Simulation summary

ordered Sn1.5Ge1.5N4 (Pm, #6) by DFT (PBEsol) → electron band mass 0.16 m0
Hf3Fe3PbGe2 (P-62m, #189) by SevenNet-0 (machine-learned potential) → bulk modulus B_0 103 GPa
ordered In0.5Al0.5P (R3m, #160) by r2SCAN+D3(BJ)-ATM → calculated widest gap in the density of states around E_F 1.521 eV, calculated occupied-unoccupied gap 1.521 eV [experiment: In0.5Al0.5P (alloy, F-43m): smallest direct gap 2.69 eV (film, 5 K)]
Cu by DFT (PBEsol) → near-Fermi-level density of states (DOS, window half-width ≈ 0.4 eV) 0.340 states/eV per atom
LiIn (Pm-3m, #221), neutral Li-on-In antisite defect (Li_In), 32-atom cell, In-rich growth conditions by DFT (LDA) → E_f 0.83 eV
IrO2(110) (Pa-3, #205), 5.2 Å slab by DFT (r2SCAN) → average nearest-neighbour interatomic distance 1.921 angstrom, film thickness measured between the outermost atomic centers 4.716 angstrom, shortest interatomic distance d_min 1.849 angstrom
Sn5ZnO6 (Pm, #6), two-dimensional crystal, 1 monolayer by DFT (LDA) (remark: doubtful) → electron affinity χ 2.60 eV
TiSn4S10 (C2/m, #12) by DFT (LDA) (remark: doubtful: the gap is so narrow that the bands may be inverted) → hole effective mass m_h* harmonically averaged over directions 0.425 m0
CdZn2Se3 (P3m1, #156) by PET-OMat-S+D3(BJ) (machine-learned potential) → volume per atom 24.6 Å³ per atom
orthorhombic La2Ti2O7 (Cmc21, #36), Ga substitutional on Ti (Ga_Ti) (site 2 of 2), 1 out of 8 by hybrid DFT (HSE06) → calculated widest gap in the density of states around E_F 3.258 eV, calculated occupied-unoccupied gap 1.196 eV, total spin magnetic moment of the cell 1 μ_B, highest spin magnetic moment among all atomic sites 0.556 μ_B [experiment: undoped La2Ti2O7 (P21): optical gap 4.0 eV]
Li3PSe4 (I-42m) by PET-OMAD-S+D3(BJ) (machine-learned potential) → elastic tensor component C44 13.90 GPa, isotropic Poisson ratio (VRH) 0.403, longitudinal acoustic velocity (polycrystalline average) 3.439 km s⁻¹, transverse acoustic velocity v_T in polycrystalline form 1.388 km s⁻¹, Debye temperature (elastic) 169.1 K
Ru, (0001) surface slab, about 11 Å thick, with molybdenum in place of the outermost ruthenium by optB88-vdW → workfunction 4.64 eV